Simulation summary

According to r2SCAN+D3(BJ), PdO2 (space group No. 186) (under biaxial strain of +1% in the (0001) plane) has an average volume per atom of 11.4 Å³/atom.

At the DFT-r2SCAN level, Pd2GaAl2 (space group No. 164) shows a unit cell dimension a of 4.214 angstrom, a unit-cell parameter c of 5.194 angstrom, a ρ of 6.997 g/cm³ and a mean nearest-neighbor separation of 2.528 angstrom.

At the DFT-r2SCAN level, Sr2Cr2OSe2F2 (space group I4/mmm) (at 12 GPa) shows a net magnetic moment μ of 0.89 Bohr magnetons per atom.

At the DFT-r2SCAN level, ZnSiN2 (space group R-3m) shows a unit cell dimension a of 2.821 angstrom, a unit-cell parameter c of 14.91 angstrom, a ρ of 5.889 g/cm³, a mean nearest-neighbor separation of 1.986 angstrom, a shortest center-to-vertex distance in the Si coordination polyhedron of 1.915 angstrom and a longest Si–neighbour distance in the first coordination sphere of 1.915 angstrom.

At the SCAN+rVV10 level, CsCdHgGaSe4 (space group No. 5) shows an orientationally averaged effective hole mass (harmonic average) of 1.064 m_0.

At the DSH+SOC level, Ag5BrI4 (space group I4/mmm) (+2% biaxial strain in the (110) plane, other dimensions held) shows a theoretical direct gap Eg,dir of 3.433 eV.

According to DFT (LDA), Mg3N2 (space group P63/mmc) has a theoretical E_gap of 1.44 eV. As measured, Mg3N2 (anti-bixbyite, Ia-3) has a band gap of 2.8 eV.

At the SOGGA level, ZnInGaS4 (space group I-4) shows an electron effective mass of 0.19 m_0.

According to optPBE-vdW, CaSnTeO6 (space group No. 149) has an average volume per atom of 13.9 Å³/atom.

According to PET-OMAD-S (machine-learned potential), MoAl (space group Cmmm) has a Hill shear modulus of 78.61 GPa, a VRH-averaged elastic modulus E of 206.7 GPa, a VRH Poisson's ratio of 0.315, a polycrystalline longitudinal sound velocity of 6.511 km/s, a transverse elastic wave velocity in the polycrystal of 3.386 km/s and an elastic Debye temperature θD of 458.6 K.

According to DFT-r2SCAN, ZrAs (space group R3m) has a theoretical E_gap of 0.00 eV. In the lab, ZrAs (P63/mmc) shows a band gap of 0 eV (metallic, no gap).

According to DFT-PBEsol, SrSbPO6 (space group No. 149) (at the lattice parameters of SrSbAsO6) (remark: without LO-TO splitting) has a highest optical phonon frequency at Γ of 707 cm^-1.

At the DFT-PBEsol level, K4BrCl3 (space group No. 44) shows a ΔEf of -1.91 eV per atom.

According to DFT-r2SCAN, Sc2InGa2N5 (space group No. 12) has an average of the 6 shortest interatomic distances from the Ga site of 2.173 angstrom.

At the DFT-HSE06 level, Sn2S (space group No. 194) shows an average volume per atom of 24.2 Å³/atom.

According to TASK, MgAg2SnS4 (space group No. 121) has an orientationally averaged effective hole mass (harmonic average) of 0.636 m_0.